At the DFT-PBE level, the neutral Ti self-interstitial in trigonal WTiN (P31m, No. 157) (supercell size: 27 atoms) shows a maximum host-atom displacement of 0.586 Å.
According to RPBE, monoclinic Sn6Ge8Si3C3 (Pm, No. 6) (remark: doubtful: it includes the strain energy of another functional's geometry) has a mixing enthalpy with respect to R3m Sn3Ge4Si3 and R3m Sn3Ge4C3 of 40.12 meV per atom.
According to DFT-PBEsol, monoclinic ordered InAl0.5Ga0.5O3 (Cm, No. 8) (remark: doubtful) has a hole effective mass mh* harmonically averaged over directions of 4.481 m_0.
At the MACE-MPA-0 (machine-learned potential) level, a Se atom occupying a P lattice site (next to 1 Al and 3 In) in trigonal AlIn2P2Sb (P3m1, No. 156) (site fraction 1/8) shows a substitution energy E_sub of -0.23 eV.
At the DFT (LDA) level, Mo at a substitutional site in cubic W (Im-3m, No. 229) (6.25% Mo-doped) shows a lattice constant a of 3.141 Å, a doped-site bond distance d_avg, averaged over the 8 nearest neighbours of 2.718 Å and a ΔV_atom/V_atom of -0.176 %.
According to DFT (r2SCAN), HfTiO4 (Pmc21) has a calculated largest gap near EF of 3.220 eV and a calculated HOMO-LUMO gap of 3.220 eV. When HfTiO4 (orthorhombic, Pbcn) is measured, the optical gap is 3.42 eV (film, as deposited, indirect allowed transition, XPS Hf:Ti 0.48:0.52, optical absorption).
According to DFT-PBEsol, a Mg atom occupying an In lattice site (4-fold site) in monoclinic In2S3 (Cc, No. 9) (25% Mg-doped) has a net magnetic moment of the simulation cell (spin only) of 1 μB and a maximum spin magnetic moment on a single atom of 0.329 μB.
At the MACE-MPA-0 (machine-learned potential) level, a neutral Ta vacancy in TaC (I4/mmm) (under -1.6% of biaxial strain in the (001) plane, 32-atom cell, C-rich) shows a defect formation energy of 2.35 eV.
At the GW (G0W0 from PBEsol) level, WO3 (P4/nmm) shows a calculated bandgap energy of 1.24 eV. As measured, WO3 (P21/c) has a band gap of 2.8 eV (n-type).
According to HSE06@PBE, SnGe3S2Se2 (Pm) has a calculated largest gap near EF of 1.471 eV and a calculated HOMO-LUMO gap of 1.471 eV.
At the PET-MAD-S 1.6 (machine-learned potential) level, monoclinic In2Ga2BAlAs6 (Cm, No. 8) shows an average volume per atom of 22.8 A^3/atom.
According to DFT-PBEsol, a (11-20) slab of trigonal Cu2Co (P-3m1, No. 164) (3.7 Å thick film) has a density of electronic states g(E) within roughly 0.2 eV on either side of the Fermi level of 0.910 states/eV per atom, a spin polarization around the Fermi energy of -65.51 % and a maximum spin magnetic moment on a single atom of 1.876 μB.
According to SCAN, hexagonal CuLa3GeSe7 (P63, No. 173) (remark: doubtful: it includes the strain energy of another functional's geometry) has an enthalpy of formation of -1.60 eV per atom.
According to DFT-PBEsol, rhombohedral NbKO3 has an average volume per atom of 12.8 A^3/atom. Measurements on NbKO3 (P4mm) find a volume of 12.98 Å³/atom (diffraction).
According to DFT-PBE, monoclinic ordered In0.1Ga0.1Al0.8P (Pm, No. 6) has an enthalpy of formation of -0.56 eV per atom.
According to DFT-PBEsol, monoclinic Ga2InY3N6 (Cm, No. 8) has an enthalpy of formation of -0.86 eV per atom.
At the DFT (LDA) level, a Bi atom occupying a Sb lattice site (next to 3 Co and 1 Ni) in rhombohedral NiCoMn2Sb2 (R3m, No. 160) (site fraction 1/8) shows a density of electronic states g(E) within roughly 0.4 eV on either side of the Fermi level of 0.440 states/eV per atom, a spin polarization around the Fermi energy of 69.74 %, a net magnetic moment of the simulation cell (spin only) of 28.12 μB and a maximum spin magnetic moment on a single atom of 3.744 μB.
At the DFT-PBE level, Al substituting for Si (site 3 of 3) in TaSiC2 (P3m1) (1 in 9) (remark: doubtful: it includes the strain energy of another functional's geometry) shows a substitution energy E_sub of -0.47 eV.
According to WC, a Se atom occupying a P lattice site (site 2 of 2) in orthorhombic B5P3As2 (Imm2, No. 44) (site fraction 1/9) (remark: doubtful: it includes the strain energy of another functional's geometry) has a substitution energy E_sub of 2.23 eV.
According to DFT-PBEsol, monoclinic Al3Zn2 (C2/m, No. 12) has a shortest interatomic distance of 2.771 Å.
According to PBE0@PBE, a sheet of rhombohedral Bi2Se3 (R-3m) (1 layer) has a calculated bandgap energy of 2.07 eV. In the lab, Bi2Se3 (tetradymite-type layered, R-3m) shows an optical gap of 0.63 eV (few layers, film, 3 layers, optical absorption).
According to DFT-PBEsol, rhombohedral ordered In0.5Al0.5As (R3m, No. 160) has a lattice constant a of 4.160 Å and a lattice constant c of 40.82 Å.
According to DFT-PBE, a neutral vacant Mg site in orthorhombic Al2MgO4 (Imma, No. 74) (supercell size: 28 atoms) (remark: doubtful) has a net magnetic moment of the simulation cell (spin only) of 2 μB.
According to DFT (r2SCAN), a (11-20) slab of trigonal MoCrCN (P3m1, No. 156) (5.6 Å thick film) (remark: doubtful: it includes the strain energy of another functional's geometry) has a surface energy γ of 2.45 J/m^2.
At the PBE0@PBE level, a (010) slab of orthorhombic Zn2CdSe3 (Imm2, No. 44) (12.5 Å thick film) shows a calculated bandgap energy of 2.88 eV.
At the vdW-DF-C09 level, a (110) slab of zinc-blende CdTe (F-43m, No. 216) (4.7 Å thick film) shows a calculated bandgap energy of 2.14 eV. When bulk CdTe (F-43m) is measured, the band gap is 1.5 eV (bulk).
At the DFT-PBE level, Zn at a substitutional site in face-centered cubic Ni (site fraction 1/27) shows a density of electronic states g(E) within roughly 0.4 eV on either side of the Fermi level of 1.440 states/eV per atom, a spin polarization around the Fermi energy of -63.56 % and a maximum spin magnetic moment on a single atom of 0.670 μB.
According to SevenNet-l3i5 (machine-learned potential), a Sb atom occupying a S lattice site in pyrite-type CdS2 (site fraction 1/16) has a substitution energy E_sub of 0.63 eV.
According to PBE+D2, trigonal PdCo (P3m1, No. 156) has a density of electronic states g(E) within roughly 0.4 eV on either side of the Fermi level of 1.005 states/eV per atom, a spin polarization around the Fermi energy of -65.84 % and a maximum spin magnetic moment on a single atom of 2.018 μB. Measurements on PdCo (alloy, Fm-3m) find an ordered moment of 2 μB (for Co, neutron diffuse scattering).
According to WC, a (010) slab of monoclinic NbLaBa2O6 (C2/m, No. 12) (6.1 Å thick film) has a calculated bandgap energy of 2.82 eV.
According to DFT-PBEsol, monoclinic ordered Zr0.5Ti0.5SiGe (P2, No. 3) has an average volume per atom of 15.9 A^3/atom.
At the DFT (LDA) level, a (001) slab of orthorhombic BaCO3 (Pnma, No. 62) (13.3 Å thick film) shows a mean nearest-neighbour (NN) spacing of 1.557 Å, a distance between the top and bottom atomic planes of the slab of 11.60 Å and a shortest interatomic distance of 1.273 Å.